At the HSE06+D3(BJ) level, trigonal Hf₃ZrSSe₇ in P3m1 shows a theoretical maximum gap around the Fermi energy of 1.010 eV and a theoretical gap between the highest occupied and lowest unoccupied levels of 1.010 eV.
According to HSE06, a neutral Sn vacancy in SnGe3Te4 in Pm (32-atom cell) has a theoretical maximum gap around the Fermi energy of 0.693 eV and a theoretical gap between the highest occupied and lowest unoccupied levels of 0.000 eV.
According to B3LYP, a neutral silicon-on-germanium antisite defect in rhombohedral HfGe₂Si₃N₈ in R3̄m (28-atom cell) has a theoretical maximum gap around the Fermi energy of 2.957 eV and a theoretical gap between the highest occupied and lowest unoccupied levels of 2.957 eV.
At the HSEsol level, cubic AlNbO₄ in F4̄3m shows a theoretical maximum gap around the Fermi energy of 6.550 eV and a theoretical gap between the highest occupied and lowest unoccupied levels of 6.550 eV.
According to HSE06, a substitutional phosphorus impurity at the silicon site in monoclinic ordered Ge₀.₈₇₅Si₀.₁₂₅ in P2₁/m (1 in 6) has a theoretical maximum gap around the Fermi energy of 0.341 eV and a theoretical gap between the highest occupied and lowest unoccupied levels of 0.000 eV.
According to r2SCAN, a neutral tantalum vacancy in orthorhombic MgTa₂N₄ in Cmcm (42-atom cell) (remark: doubtful) has a theoretical maximum gap around the Fermi energy of 0.489 eV.
At the HISS level, stannite-type Cu₂ZnSnSe₄ (remark: doubtful) shows a theoretical maximum gap around the Fermi energy of 1.020 eV. In the lab, Cu2ZnSnSe4 (kesterite) shows a band gap of 1.0 eV (direct).
At the LDA level, a neutral zinc vacancy in triclinic ZnGa₂S₂Te₂ in P1 (35-atom cell) shows a theoretical maximum gap around the Fermi energy of 0.689 eV and a theoretical gap between the highest occupied and lowest unoccupied levels of 0.476 eV.
According to HSE06, a substitutional phosphorus impurity at the selenium site in orthorhombic Pb₄SSe₂Te in Cmmm (1 in 8) has a theoretical maximum gap around the Fermi energy of 0.609 eV and a theoretical gap between the highest occupied and lowest unoccupied levels of 0.000 eV.
According to HSE06, a substitutional antimony impurity at the tellurium site in tetragonal Be₂CuGaTe₄ in I4̄2m (1 in 16) has a theoretical maximum gap around the Fermi energy of 1.198 eV and a theoretical gap between the highest occupied and lowest unoccupied levels of 0.000 eV.
At the HSE06 level, a substitutional sulfur impurity at the oxygen site in monoclinic Ba₂Mn₂As₂O in C2/m (1 in 4) shows a theoretical maximum gap around the Fermi energy of 1.628 eV, a theoretical gap between the highest occupied and lowest unoccupied levels of 1.628 eV, a total magnetic moment per cell of 0.000 μB and a largest single-site spin moment (m_max) of 4.180 μB.
At the PBE0 level, orthorhombic SrN₆ in Fddd shows a theoretical maximum gap around the Fermi energy of 5.754 eV and a theoretical gap between the highest occupied and lowest unoccupied levels of 5.754 eV.
At the HSEsol level, a neutral potassium-on-tin antisite defect (6-fold site) in rhombohedral KNaSn₂Cl₆ in R3 (30-atom cell) shows a theoretical maximum gap around the Fermi energy of 2.546 eV and a theoretical gap between the highest occupied and lowest unoccupied levels of 0.000 eV.
At the DD-r2SCANH level, tetragonal Sr₂ScSbO₆ in I4/m shows a theoretical maximum gap around the Fermi energy of 6.947 eV and a theoretical gap between the highest occupied and lowest unoccupied levels of 6.947 eV.
According to DD-r2SCANH, monoclinic SrCa₅S₆ in C2/m has a theoretical maximum gap around the Fermi energy of 4.289 eV and a theoretical gap between the highest occupied and lowest unoccupied levels of 4.289 eV.
According to HLE16, a substitutional scandium impurity at the tin site in tetragonal Sn₂TiO₄ in P4₂/mbc (1 in 8) has a theoretical maximum gap around the Fermi energy of 0.598 eV and a theoretical gap between the highest occupied and lowest unoccupied levels of 0.000 eV. Experimentally, Sn2TiO4 (P42/mbc) has an optical gap of 1.5 eV (roughly, the onset of the photovoltage, at an unstated temperature, by surface photovoltage spectroscopy, on a powder).